Computed values

Cu4Nb4Mo3Se14 in R-3
functional: r²SCAN+rVV10
density: 7.01 g/cm³
energy above competing phases: 59 meV/atom
cohesive energy: 4.68 eV/atom

Sr3MoO6 in P1, triclinic
functional: r²SCAN
volume: 14.2 Å³ per atom

wurtzite ZnS in P63mc
functional: r²SCAN
change of the gap with temperature near 300 K at a fixed lattice, with r2SCAN's phonons: -0.461 meV/K

Ti3C2As in P-3m1, trigonal
functional: r²SCAN
surface energy of the lowest termination of the easiest face at the C-rich limit: 1.19 J/m²
work function of the lowest termination of the easiest face at the C-rich limit: 4.10 eV

Y7NiPd2 in Cmc21, orthorhombic
functional: BEEF-vdW
volume: 26.8 Å³ per atom

YbBO3 in R-3c
functional: r²SCAN
remark: the magnetic order is undecided
net magnetic moment: 0.20 μB per atom

BaMn4O8 in I4/m, neutral O vacancy
functional: r²SCAN
change of the net moment by a vacancy: 1.38 μB

Co3Ir2Ga4Al2 in P-3m1, (01-11) surface, no spin
functional: GGA-PBEsol
surface energy: 1.86 J/m²

MgZr2Nb2Al5 in R-3m, rhombohedral
functional: r²SCAN
density: 4.94 g/cm³
energy above competing phases: 55 meV/atom
cohesive energy: 4.80 eV/atom
states at Fermi level: 0.52 per eV per atom

SrNi2 in P-3m1
functional: r²SCAN+rVV10
remark: the magnetic order is undecided
largest atomic moment: 0.43 μB
magnetisation: 0.09 T
size of the spin polarisation at Fermi level: 33 %
lead of parallel spins over the best other order: 0.0 meV per magnetic atom

TlCaF5·H2O in Cm, monoclinic
functional: r²SCAN+rVV10
volume: 12.2 Å³ per atom

CaY2Se4 in I-42d, tetragonal
functional: HSE06
theoretical band gap: 2.62 eV

Zn4GeTe5 in P3m1, trigonal, H interstitial
functional: the study of a defect (r²SCAN+rVV10, against HSE06's band edges)
defect's formation energy in mid-gap, under the growth that favours it: 1.59 eV

TaW2 in P-3m1
functional: r²SCAN
density: 18.45 g/cm³
energy above competing phases: 34 meV/atom
cohesive energy: 8.05 eV/atom
states at Fermi level: 0.40 per eV per atom

YZnAsO in R-3m, start: r²SCAN
functional: GW (G0W0 from r²SCAN)
theoretical band gap: 1.68 eV
experiment: YZnAsO (P4/nmm): band gap = 1.9 eV (optical)

OsZn2 in P63/mmc
functional: r²SCAN
formation energy: 0.18 eV per atom